| formula | symmetry | system | measured | method | remark | highest Γ-point phonon frequency [cm^-1] |
|---|---|---|---|---|---|---|
| InAl2As2Sb | P3m1 | - | - | SevenNet-0 (machine-learned potential) | without LO-TO splitting | 316 |
| triclinic ordered AgZnAl0.5Ga0.5S3 | P1, triclinic | - | - | DFT (PBEsol) | without LO-TO splitting | 465 |
| tetragonal NiCu2 | I4/mmm, tetragonal | keeping the NiAu2 lattice | - | BEEF-vdW | without LO-TO splitting | 126 |
| monoclinic K2Ag2ThS4 | C2/m, monoclinic | [100] axis strained uniaxially by -0.8% | - | DFT (PBEsol) | without LO-TO splitting | 285 |
| PtRh3 | Cmmm | on the lattice of PtPd3 | - | optPBE-vdW | without LO-TO splitting | 189 |
| K2H2S | C2/c | - | - | DFT (PBEsol) | without LO-TO splitting | 3969 |
| orthorhombic sodium thiophosphate | Pmn2_1, orthorhombic | keeping the Ag3PS4 lattice | unstrained Na3PS4 (P-421c): highest zone-centre phonon 570 cm⁻¹ (powder, 100 K, Raman) | r2SCAN meta-GGA | without LO-TO splitting | 589 |
| VW2NbC4 | Cmmm | - | - | DFT (PBEsol) | without LO-TO splitting | 735 |
| tetragonal MoSbBi | I4/mmm, tetragonal | P = 2 GPa | - | r2SCAN+D3(BJ) | without LO-TO splitting | 255 |
| rhombohedral sodium bismuth sulfide | R-3m, rhombohedral | - | - | DFT (PBEsol) | without LO-TO splitting | 252 |
| orthorhombic TaNbPt3 | Cmcm, orthorhombic | - | - | r2SCAN meta-GGA | without LO-TO splitting | 239 |
| rhombohedral Sc2Ru3Ir | R-3m, rhombohedral | keeping the Sc2Fe3Ir lattice | - | HSE06 hybrid DFT | without LO-TO splitting | 298 |